C10H14N8NiO2 (C2/m): calculated and measured properties

Volume: measured: 10.42 Å³/atom (193 K, diffraction) | calculated: r2SCAN+rVV10 9.98 Å³/atom